Task: estimate the AM05 result for RuZrCrN3 (I4mm) (on the lattice of HfZrCrN3).
Answer: total magnetic moment per atom 0.41 μB/atom

Q: What does GFN1-xTB (tight binding) give for alpha-Si3N4 (P31c) (-1% biaxial strain in the (0001) plane)?
A: The E$_{strained}$ − E$_{unstrained}$ is 2.528 meV per atom and the mean in-plane normal stress in the tension-positive convention is -3.552 GPa.

Q: What does DFT-PBE give for tetragonal CdZn$_3$S$_2$Te$_2$ (P-4m2) ((001) plane strained biaxially by -0.8%)?
A: The a-axis length is 4.153 Å, the length of lattice vector c is 11.96 Å, the D$_{calc}$ is 5.055 g/cm^3, the mean NN distance is 2.519 Å, the shortest S–neighbor distance in the first coordination shell is 2.414 Å and the longest S–neighbour distance in the first coordination sphere is 2.423 Å.

Task: estimate the DFT-PBE result for trigonal Ge$_3$Zr$_2$HfO$_9$ (P-3m1).
Answer: calculated direct gap E$_g$,dir 2.024 eV

Q: What does PET-MAD-S 1.6 (machine-learned potential) give for cubic K2SnCl6 (Fm-3m)?
A: The lowest zone-center optical phonon frequency (negative if imaginary) is -43.21 1/cm.

Task: estimate the GFN1-xTB (tight binding) result for orthorhombic Ga$_3$AlAs$_4$ (Amm2) (under +4.5% shear between [100] and [010]).
Answer: E$_{strained}$ − E$_{unstrained}$ 3.010 meV per atom and shearing stress (τ) 0.915 GPa

Q: What does PET-OMat-S (machine-learned potential) give for orthorhombic NbSiC$_2$ (Ima2)?
A: The ΔH$_f$ is 0.18 eV atom⁻¹.

Q: What does DFT-PBE give for CoMnO2 (R-3m)?
A: The D$_{calc}$ is 5.933 g/cm^3, the mean NN distance is 2.167 Å, the a-axis length is 3.051 Å, the length of lattice vector c is 15.20 Å and the ⟨d⟩ from the Mn site to its 6 NNs is 2.165 Å.

Task: estimate the DFT-HSE06 result for trigonal LaGdO$_3$ (P3m1).
Answer: total magnetic moment per atom 1.40 μB/atom

Q: What does MACE-MPA-0 (machine-learned potential) give for monoclinic CoNi$_3$SiGe$_3$ (Pm)?
A: The G$_{Hill}$ is 64.51 GPa, the modulus of elasticity (Hill average) is 168.2 GPa, the VRH Poisson's ratio is 0.304, the polycrystalline longitudinal sound velocity is 5.490 km/s, the transverse sound velocity v$_t$ of the polycrystalline aggregate is 2.915 km/s and the Debye temperature from elastic wave velocities is 410.9 K.

Task: estimate the DFT-PBEsol result for monoclinic Ti$_3$Hf$_2$C$_2$N$_3$ (Cm).
Answer: a-axis length 10.22 Å, b-axis lattice constant 3.090 Å, length of lattice vector c 7.584 Å, D$_{calc}$ 8.980 g/cm^3, mean NN distance 2.156 Å and conventional-cell β 118.9 deg

Q: What does PBEsol+D3(BJ) give for hexagonal Ba$_2$CuS$_3$ (P-6)?
A: The calculated E$_g$ is 0.00 eV.

Q: What does DFT-PBE give for monoclinic Y$_6$ScInN$_8$ (C2/m) (under +5.4% shear between [001] and [010])?
A: The E$_{strained}$ − E$_{unstrained}$ is 14.23 meV per atom and the shearing stress (τ) is 5.965 GPa.

Q: What does DFT-HSE06 give for monoclinic VO$_4$ (C2/c)?
A: The calculated E$_g$ is 2.29 eV.

Q: What does DFT-PBE give for soda niter (NaNO$_3$) ((11-20) plane strained biaxially by -1.5%) (remark: doubtful: the differences between the cells may be largely numerical noise or rounding)?
A: The average electron effective mass is 2.47 m_e.

Q: What does PET-OMat-S (machine-learned potential) give for orthorhombic TiNbSiGe (Pmmm) (+3% uniaxial deformation along [001])?
A: The mean atomic volume is 16.2 A^3/atom.

Q: What does DFT-PBEsol give for orthorhombic MgBi$_2$O$_5$ (Cmcm)?
A: The mean atomic volume is 15.5 A^3/atom.

In experiments on MgSiN2 (Pna21), the smallest direct gap is 6.35 eV (film, optical transmittance).
Q: What does revPBE give for chalcopyrite MgSiN$_2$?
A: The calculated direct gap E$_g$,dir is 3.729 eV.

In experiments on unstrained ScN (rock-salt, Fm-3m), the smallest direct gap is 2.1 eV.
Task: estimate the B3PW91 result for ScN (P63mc) (on the lattice of InN).
Answer: calculated direct gap E$_g$,dir 4.550 eV

Q: What does PBE+D4 give for trigonal LiHgB$_2$C$_2$ (P-3m1) (under 2 GPa)?
A: The mean atomic volume is 10.1 A^3/atom.

Q: What does DFT (LDA) give for rock-salt TaC (Fm-3m)?
A: The density of states within about 0.2 eV of the Fermi energy is 0.316 states/eV per atom and the Fermi velocity averaged over the Fermi surface is 9.513 10⁵ m/s.

Q: What does MACE-MPA-0 (machine-learned potential) give for trigonal MgCdZnSe$_3$ (P3m1)?
A: The ΔH$_f$ is -0.70 eV atom⁻¹.

Q: What does DFT-r2SCAN give for trigonal B$_2$NAs (P3m1) (remark: doubtful)?
A: The density of states within about 0.2 eV of the Fermi energy is 0.024 states/eV per atom.

Task: estimate the MACE-MPA-0 (machine-learned potential) result for CsRbMg2Cl6 (P-6m2) (-3% biaxial strain in the (0001) plane).
Answer: mean atomic volume 27.7 A^3/atom

Experimentally, NbC (Fm-3m) has a volume of 11.16 Å³/atom (diffraction).
Q: What does DFT-r2SCAN give for rock-salt NbC (Fm-3m)?
A: The mean atomic volume is 11.2 A^3/atom.

Q: What does MACE-MPA-0 (machine-learned potential) give for monoclinic In$_4$GaPSb$_4$ (Cm) (remark: without LO-TO splitting)?
A: The ω$_{max}$(Γ) is 309 1/cm.

Q: What does DFT-r2SCAN give for tetragonal Li$_2$BaTa$_2$O$_7$ (I4/mmm) (+1.5% uniaxial deformation along [110])?
A: The calculated E$_g$ is 2.66 eV.

Q: What does SevenNet-l3i5 (machine-learned potential) give for rhombohedral Y$_2$Sc$_2$GaN$_5$ (R3m)?
A: The c$_{44}$ is 91.38 GPa.

Task: estimate the DFT-r2SCAN result for orthorhombic Pb$_3$CdS$_4$ (Pmmm) ((001) plane strained biaxially by +1%).
Answer: E$_{strained}$ − E$_{unstrained}$ 1.564 meV per atom and mean in-plane normal stress in the tension-positive convention 1.070 GPa

Task: estimate the DFT-HSE06 result for a 2D slab of SnGeSb$_4$Te$_8$.
Answer: IP 5.00 eV

Q: What does PET-OMat-S (machine-learned potential) give for Sn2Al2CeLa (P-6m2)?
A: The ΔH$_f$ is -0.52 eV atom⁻¹.

Task: estimate the DFT-PBEsol result for monoclinic PtPdNi$_2$ (Cm) (spin-polarized, FM).
Answer: a-axis length 8.790 Å, b-axis lattice constant 2.678 Å, length of lattice vector c 4.439 Å, D$_{calc}$ 13.66 g/cm^3, mean NN distance 2.530 Å and conventional-cell β 103.0 deg